First-principles data

RS-DDH gives manganese at the arsenic position (Mn_As) (6-fold site) in arsenic triselenide (As2Se3) (C2/m, monoclinic) (site fraction 1/12) (remark: doubtful) a calculated largest energy gap near the Fermi level of 0.365 eV. Experiment gives undoped As2Se3 (P21/c) a band gap of 1.99 eV (single crystal, 10 K, electroabsorption).
DFT-HSE06 gives the (100) surface of Cd2SnSiP4 (I-4) (8.6 Å film) a calculated minimum vertical band gap of 1.546 eV.
DFT-r2SCAN gives a (10-11) slab of Mg2O8P2Sr (P-3, trigonal) (film thickness 11.8 Å) an electron affinity of 1.7 eV.
PET-OMAD-S (machine-learned potential) predicts that a (10-10) slab of Y2Zn3Zr (P-3m1, trigonal) (film thickness 8.4 Å) has a surface energy γ of 1.2 J m-2.
SevenNet-0 (machine-learned potential) gives CaInMg2O (P4/mmm, tetragonal) a K0 of 80 GPa.
DFT-HSE06 predicts that Zn substituting for Ga in CaPd2Ga3 (P6/mmm) (1 in 18) has a density of states within about 0.4 eV of the Fermi energy of 0.350 states/eV per atom.
DFT-r2SCAN gives Y2Nb2C3 (P-1) a lattice parameter a of 3.406 Å, a b-axis length of 5.796 Å and a cell parameter along the c axis of 6.105 Å.
WC gives nickel at the palladium position (Ni_Pd) in AsLuPd (P31m, trigonal) (site fraction 1/9) a calculated ε(lowest unoccupied) − ε(highest occupied) of 0.000 eV.
DFT-PBEsol gives a neutral N-on-C antisite in KNiAu3C6N6 (P312) (34-atom cell) a net spin magnetisation per cell of 3 μ_B and a maximum site-projected spin moment of 1.565 μ_B.
DFT-HSE06 predicts that a neutral rubidium monovacancy (V_Rb) in F6KMnRb (F-43m, cubic) (36-atom supercell) has a calculated largest energy gap near the Fermi level of 5.135 eV, a calculated ε(lowest unoccupied) − ε(highest occupied) of 0.000 eV, a net spin magnetisation per cell of 11 μ_B and a maximum site-projected spin moment of 2.736 μ_B.
DFT-HSE06 predicts that magnesium sulfide (MgS) (Pmmn, orthorhombic) has a calculated largest energy gap near the Fermi level of 4.460 eV and a calculated ε(lowest unoccupied) − ε(highest occupied) of 4.460 eV.
DFT-r2SCAN predicts that selenium at the sulfur position (Se_S) (next to 4 Sc) in AgS8Sc5 (I-4m2, tetragonal) (site fraction 1/16) has a lattice parameter a of 7.611 Å, a cell parameter along the c axis of 10.76 Å, a mean distance between the dopant and its 4 nearest neighbours of 2.705 Å and a relative change in mean atomic volume of 0.913 %.
DFT-r2SCAN predicts that the (10-10) surface of BaHfS3 (R-3c) (4.1 Å film) has an E_vac − E_VBM of 6.4 eV.
DFT-PBEsol predicts that a (0001) slab of Al3Ti4 (about 11 Å thick, with gallium in place of the outermost aluminum) has an average nearest-neighbor distance ⟨dNN⟩ of 2.707 Å, an out-of-plane distance between the outermost atoms of 8.994 Å and a substituent–host nearest-neighbor distance in the film of 2.722 Å.
MACE-MPA-0 (machine-learned potential) predicts that WRu5 (P-62m) has a cell volume per atom of 14 Å³ per atom.
DFT-PBEsol predicts that scandium at the cobalt position (Sc_Co) in B2 CoFe (Pm-3m, cubic) (6.25% Sc doping) has a density of states within about 0.4 eV of the Fermi energy of 0.862 states/eV per atom, a near-EF spin polarization of -61.00 %, a net spin magnetisation per cell of 67.47 μ_B and a maximum site-projected spin moment of 2.717 μ_B.